{"formula": "PtAgCu2 intermetallic", "sg": "P2/m, no. 10", "case": "(001) in-plane biaxial strain of +2%", "xc": "PBEsol", "DOS near E_F (about ±0.2 eV) [states/eV per atom]": 0.330, "average Fermi velocity [10⁵ m/s]": 7.586, "strain-induced change in total energy [meV atom⁻¹]": 9.756, "avg. in-plane stress (+ = tension) [GPa]": 5.429}
{"formula": "MoSiC2", "sg": "R3m", "case": "+2.4% biaxial strain in the (10-10) plane", "xc": "PBE", "DOS near E_F (about ±0.2 eV) [states/eV per atom]": 0.422, "average Fermi velocity [10⁵ m/s]": 2.885, "strain-induced change in total energy [meV atom⁻¹]": 16.63, "avg. in-plane stress (+ = tension) [GPa]": 9.307}
{"formula": "Fe3Pt2Co3", "sg": "P-4m2", "case": "+1% biaxial strain in the (001) plane", "xc": "revPBE", "DOS near E_F (about ±0.2 eV) [states/eV per atom]": 0.974, "spin polarization near the Fermi level [%]": -63.33, "largest atomic spin magnetic moment [μB]": 2.807}
{"formula": "CMoPtSn", "sg": "P3m1, no. 156", "case": "pressure: 12 GPa", "xc": "r2SCAN", "DOS near E_F (about ±0.2 eV) [states/eV per atom]": 0.615}
{"formula": "MnTe (manganese telluride)", "sg": "P6_3/mmc, no. 194", "case": "(0001) in-plane biaxial strain of +2%", "xc": "AM05", "remark": "doubtful", "DOS near E_F (about ±0.2 eV) [states/eV per atom]": 0.376}
{"formula": "hcp Au", "sg": "P63/mmc", "case": "+1.6% biaxial strain in the (11-20) plane, other dimensions held", "xc": "PBE", "remark": "doubtful", "DOS near E_F (about ±0.2 eV) [states/eV per atom]": 0.312, "strain-induced change in total energy [meV atom⁻¹]": 6.827}
{"formula": "Ru3Mo2NiCu2 intermetallic", "sg": "C222, no. 21", "case": "with the lattice vectors of Ru3Co2NiCu2", "xc": "SCAN", "DOS near E_F (about ±0.2 eV) [states/eV per atom]": 0.785}
{"formula": "WReTe4 (tungsten rhenium telluride)", "sg": "P-6m2, no. 187", "case": "pressure: 1.5 GPa", "xc": "LDA", "DOS near E_F (about ±0.2 eV) [states/eV per atom]": 0.625}
{"formula": "ZrVSi2 (zirconium vanadium silicide)", "sg": "Pmmm, no. 47", "xc": "PBE", "DOS near E_F (about ±0.2 eV) [states/eV per atom]": 0.760, "average Fermi velocity [10⁵ m/s]": 3.615}
{"formula": "NbW intermetallic", "sg": "Cmmm, no. 65", "xc": "r2SCAN", "DOS near E_F (about ±0.2 eV) [states/eV per atom]": 0.585}
{"formula": "Fe5CoPtNi", "sg": "P4/mmm", "case": "+1.6% uniaxial strain along [010]", "xc": "PBE", "DOS near E_F (about ±0.2 eV) [states/eV per atom]": 0.966, "spin polarization near the Fermi level [%]": -48.70, "largest atomic spin magnetic moment [μB]": 2.632}
{"formula": "Ni4GeSi3", "sg": "R3", "case": "-0.5% biaxial strain in the (11-20) plane", "xc": "r2SCAN", "DOS near E_F (about ±0.2 eV) [states/eV per atom]": 0.311, "strain-induced change in total energy [meV atom⁻¹]": 0.487, "avg. in-plane stress (+ = tension) [GPa]": -1.343}
{"formula": "CrMoN2 (chromium molybdenum nitride)", "sg": "P-3m1, no. 164", "case": "(10-10) in-plane biaxial strain of -0.5%", "xc": "LDA", "remark": "doubtful", "DOS near E_F (about ±0.2 eV) [states/eV per atom]": 0.673, "average Fermi velocity [10⁵ m/s]": 4.359}
{"formula": "HfC (hafnium carbide)", "sg": "P6_3/mmc, no. 194", "case": "NiAs-type starting geometry", "measured": "HfC (B1 NaCl, Fm-3m): shear modulus 193 GPa; HfC (Fm-3m): Young's modulus 428 GPa (nanoindentation); HfC (rock salt, Fm-3m): Poisson's ratio 0.17", "xc": "PBE", "DOS near E_F (about ±0.2 eV) [states/eV per atom]": 0.227, "average Fermi velocity [10⁵ m/s]": 4.790, "shear modulus (VRH average) [GPa]": 134.6, "VRH-averaged elastic modulus E [GPa]": 333.7, "relative energy (rocksalt phase = 0) [meV atom⁻¹]": 552.3, "ν (Hill average)": 0.239}
{"formula": "AlAs2Ga3N2", "sg": "Cm, no. 8", "case": "with the lattice vectors of Ga3AlN2P2", "xc": "PBEsol", "DOS near E_F (about ±0.2 eV) [states/eV per atom]": 0.052}
{"formula": "CN3VW3", "sg": "Cm, no. 8", "xc": "PBE", "DOS near E_F (about ±0.2 eV) [states/eV per atom]": 0.421}
{"formula": "Al2PBr", "sg": "R-3m", "case": "at 1 GPa", "xc": "LDA", "DOS near E_F (about ±0.2 eV) [states/eV per atom]": 0.433}
{"formula": "NbSe2", "sg": "P63/mmc", "xc": "LDA", "DOS near E_F (about ±0.2 eV) [states/eV per atom]": 0.830}
{"formula": "antiperovskite Cr3GaN", "sg": "Pm-3m, no. 221", "case": "(001) in-plane biaxial strain of -2.4%", "xc": "PBE", "DOS near E_F (about ±0.2 eV) [states/eV per atom]": 0.989, "strain-induced change in total energy [meV atom⁻¹]": 23.61, "avg. in-plane stress (+ = tension) [GPa]": -14.62}
{"formula": "TiMo3N4 (titanium molybdenum nitride)", "sg": "P2/m, no. 10", "case": "(100) in-plane biaxial strain of -0.8%", "xc": "r2SCAN", "DOS near E_F (about ±0.2 eV) [states/eV per atom]": 0.427, "strain-induced change in total energy [meV atom⁻¹]": 2.967, "avg. in-plane stress (+ = tension) [GPa]": -5.939}
{"formula": "VWSe4 (vanadium tungsten selenide)", "case": "two-dimensional (2D) nanosheet, under an in-plane biaxial strain of +4%", "xc": "PBEsol", "DOS near E_F (about ±0.2 eV) [states/eV per atom]": 0.604, "largest atomic spin magnetic moment [μB]": 0.000, "strain-induced change in total energy [meV atom⁻¹]": 34.80, "average in-plane stress (tensile positive) [N/m]": 4.393}
{"formula": "Ta5WN3 (tantalum tungsten nitride)", "sg": "Cm, no. 8", "case": "-3% (100) biaxial strain, out-of-plane dimension fixed", "xc": "PBE", "DOS near E_F (about ±0.2 eV) [states/eV per atom]": 0.417, "strain-induced change in total energy [meV atom⁻¹]": 57.47, "avg. in-plane stress (+ = tension) [GPa]": -24.18}
{"formula": "CoCu3 intermetallic", "sg": "Cmmm, no. 65", "xc": "AM05", "DOS near E_F (about ±0.2 eV) [states/eV per atom]": 0.701, "spin polarization near the Fermi level [%]": -52.32, "largest atomic spin magnetic moment [μB]": 1.451}
{"formula": "TaW2Mo intermetallic", "sg": "P2/m, no. 10", "case": "(001) in-plane biaxial strain of +2.25%", "xc": "PBEsol", "DOS near E_F (about ±0.2 eV) [states/eV per atom]": 0.410, "average Fermi velocity [10⁵ m/s]": 7.239, "strain-induced change in total energy [meV atom⁻¹]": 22.56, "avg. in-plane stress (+ = tension) [GPa]": 9.745}
{"formula": "CGeSi6", "sg": "Pm, no. 6", "xc": "GFN1-xTB (tight binding)", "DOS near E_F (about ±0.2 eV) [states/eV per atom]": 0.146}
{"formula": "PdNiTe4 (palladium nickel telluride)", "sg": "P2/m, no. 10", "case": "(001) in-plane biaxial strain of -1.5%", "xc": "PBE+D3(BJ)", "DOS near E_F (about ±0.2 eV) [states/eV per atom]": 0.479, "strain-induced change in total energy [meV atom⁻¹]": 3.636, "avg. in-plane stress (+ = tension) [GPa]": -1.734}
{"formula": "CCrNTa", "sg": "P3m1, no. 156", "xc": "PBE", "DOS near E_F (about ±0.2 eV) [states/eV per atom]": 0.477, "average Fermi velocity [10⁵ m/s]": 2.787}
{"formula": "Ga2STe", "sg": "R-3m, no. 166", "xc": "LDA", "DOS near E_F (about ±0.2 eV) [states/eV per atom]": 0.404, "average Fermi velocity [10⁵ m/s]": 8.793}
{"formula": "ThPb3", "sg": "Pm-3m", "xc": "r2SCAN+SOC", "remark": "doubtful", "DOS near E_F (about ±0.2 eV) [states/eV per atom]": 0.795, "average Fermi velocity [10⁵ m/s]": 3.951}
{"formula": "GaGe2SbTe5", "sg": "P3m1, no. 156", "xc": "LAK", "DOS near E_F (about ±0.2 eV) [states/eV per atom]": 0.253}
{"formula": "CNVZr", "sg": "P4/mmm, no. 123", "xc": "r2SCAN", "remark": "doubtful", "DOS near E_F (about ±0.2 eV) [states/eV per atom]": 0.646, "average Fermi velocity [10⁵ m/s]": 4.217}
{"formula": "BaTaO3 (barium tantalum oxide)", "sg": "Pm-3m, no. 221", "case": "(111) in-plane biaxial strain of +1%", "xc": "r2SCAN+rVV10", "DOS near E_F (about ±0.2 eV) [states/eV per atom]": 0.234, "strain-induced change in total energy [meV atom⁻¹]": 2.435, "avg. in-plane stress (+ = tension) [GPa]": 3.084}